First-principles data

compound & space group & case & functional & remark & result & lab value \\
\hline
InBSCl4 & F-43m, cubic & - & GGA-PBE & - & DOS near E_F (about ±0.2 eV) 1.800 states/eV per atom & - \\
TaPd & P4/nmm & - & LDA & - & DOS near E_F (about ±0.2 eV) 0.563 states/eV per atom; average Fermi velocity 4.455 10⁵ m/s & - \\
AuIn & P4/mmm, tetragonal & started as P4/mmm & r2SCAN+rVV10 & - & DOS near E_F (about ±0.2 eV) 0.263 states/eV per atom; average Fermi velocity 13.03 10⁵ m/s; elastic constant C11 103.0 GPa; elastic constant C12 81.89 GPa; elastic constant C13 79.48 GPa; elastic constant C33 174.9 GPa & - \\
NiCoN2Cl2 & Amm2, orthorhombic & - & rev-vdW-DF2 & not the ground state & DOS near E_F (about ±0.2 eV) 0.528 states/eV per atom; degree of spin polarisation around E_F 3.51 %; largest atomic spin magnetic moment 0.609 μB & - \\
Nb & - & - & WC & - & DOS near E_F (about ±0.2 eV) 1.532 states/eV per atom; average Fermi velocity 5.554 10⁵ m/s & - \\
VMoZn6 & P4/mmm & +0.8% biaxial strain in the (100) plane & PW91 & - & DOS near E_F (about ±0.2 eV) 0.313 states/eV per atom & - \\
In3AlP3As & Pmmm & - & LDA & - & DOS near E_F (about ±0.2 eV) 0.513 states/eV per atom & - \\
LiAg2Al & P4/mmm & +1% biaxial strain in the (001) plane & PBE+SOC & - & DOS near E_F (about ±0.2 eV) 0.258 states/eV per atom; average Fermi velocity 11.96 10⁵ m/s & - \\
ZrVS4 & - & sheet & RPBE & - & DOS near E_F (about ±0.2 eV) 0.555 states/eV per atom; degree of spin polarisation around E_F 97.06 %; largest atomic spin magnetic moment 1.229 μB & - \\
NiCo3Si4 & R3, rhombohedral & - & GGA-PBE & - & DOS near E_F (about ±0.2 eV) 0.401 states/eV per atom & - \\
TaVS5 & I4mm, tetragonal & - & GGA-PBE & - & DOS near E_F (about ±0.2 eV) 0.574 states/eV per atom & - \\
TaWN2 & P4/mmm, tetragonal & - & r²SCAN & - & DOS near E_F (about ±0.2 eV) 0.510 states/eV per atom & - \\
HfSi4CGe4 & R3m, rhombohedral & at 7.5 GPa & AM05 & - & DOS near E_F (about ±0.2 eV) 0.392 states/eV per atom & - \\
B2 NiAl & Pm-3m & +1.2% uniaxial strain along [001] & GGA-PBEsol & - & DOS near E_F (about ±0.2 eV) 0.411 states/eV per atom; average Fermi velocity 7.056 10⁵ m/s; E_strain 0.783 meV atom⁻¹; uniaxial stress (tension positive) 1.687 GPa & - \\
B2 CoAl & Pm-3m, cubic & - & GGA-PBE & - & DOS near E_F (about ±0.2 eV) 0.431 states/eV per atom; average Fermi velocity 2.776 10⁵ m/s; Hill-averaged shear modulus G_H 110.2 GPa; polycrystalline Young's modulus (Hill) 274.9 GPa; elastic constant C11 281.4 GPa; elastic constant C12 131.1 GPa & Young's modulus = 300 GPa (B2, 250 K) \\
TaWGe2Si2 & Amm2, orthorhombic & - & LDA & - & DOS near E_F (about ±0.2 eV) 0.253 states/eV per atom & - \\
InGaNSb & Pmm2, orthorhombic & - & GGA-PBEsol & - & DOS near E_F (about ±0.2 eV) 0.309 states/eV per atom; average Fermi velocity 7.070 10⁵ m/s & - \\
B2 IrAl & Pm-3m, cubic & - & rSCAN & doubtful & DOS near E_F (about ±0.2 eV) 0.213 states/eV per atom; average Fermi velocity 4.255 10⁵ m/s & - \\
PdTe2 & P-3m1, trigonal & +1.2% biaxial strain in the (0001) plane & RPBE & - & DOS near E_F (about ±0.2 eV) 0.493 states/eV per atom; average Fermi velocity 6.047 10⁵ m/s; E_strain 2.419 meV atom⁻¹; ⟨σ_∥⟩ (tension positive) 1.225 GPa & - \\
TiLi2Al & Fm-3m, cubic & - & BLYP & - & DOS near E_F (about ±0.2 eV) 0.642 states/eV per atom; average Fermi velocity 3.071 10⁵ m/s & - \\
PdNi3 & P4/mmm, tetragonal & -2.4% uniaxial strain along [110] & AM05 & - & DOS near E_F (about ±0.2 eV) 1.812 states/eV per atom; degree of spin polarisation around E_F -78.44 %; largest atomic spin magnetic moment 0.704 μB & - \\
C1b NiMnSb & - & +2.4% uniaxial strain along [001] & GGA-PBEsol & - & DOS near E_F (about ±0.2 eV) 0.246 states/eV per atom; average Fermi velocity 8.001 10⁵ m/s; degree of spin polarisation around E_F 94.02 %; largest atomic spin magnetic moment 3.530 μB; E_strain 3.459 meV atom⁻¹; uniaxial stress (tension positive) 2.890 GPa & unstrained NiMnSb (F-43m): ordered moment = 3.85 μB (for Mn, XMCD sum rules) \\
Pt2VSi & P21/m, monoclinic & - & GGA-PBEsol & - & DOS near E_F (about ±0.2 eV) 0.728 states/eV per atom & - \\
InBNAs & R3m, rhombohedral & at 2 GPa & GGA-PBEsol & - & DOS near E_F (about ±0.2 eV) 0.176 states/eV per atom & - \\
NbW2SnSi5 & Cm, monoclinic & - & GGA-PBEsol & - & DOS near E_F (about ±0.2 eV) 0.286 states/eV per atom & - \\
Hf3Si2 & P4/mbm, tetragonal & - & LDA & - & DOS near E_F (about ±0.2 eV) 0.668 states/eV per atom & - \\
AuAgSb & P4/nmm, tetragonal & - & LDA & - & DOS near E_F (about ±0.2 eV) 0.326 states/eV per atom & - \\
Co3Ag & Pmmm, orthorhombic & -3% biaxial strain in the (001) plane & GGA-PBE & - & DOS near E_F (about ±0.2 eV) 1.083 states/eV per atom; average Fermi velocity 2.650 10⁵ m/s; degree of spin polarisation around E_F -72.22 %; largest atomic spin magnetic moment 1.689 μB & - \\
B20 PtAl & P213 & at 4 GPa & r²SCAN & doubtful & DOS near E_F (about ±0.2 eV) 0.149 states/eV per atom & - \\
Ta6GaSn & P-6m2, hexagonal & - & GGA-PBEsol & - & DOS near E_F (about ±0.2 eV) 1.196 states/eV per atom & - \\
ordered TiSi0.25Ge0.75 & Cm, monoclinic & - & PBE+rVV10L & - & DOS near E_F (about ±0.2 eV) 0.830 states/eV per atom & - \\
GaSbP2 & P-4m2, tetragonal & - & PBEsol+D3(BJ) & - & DOS near E_F (about ±0.2 eV) 0.521 states/eV per atom; average Fermi velocity 5.652 10⁵ m/s & - \\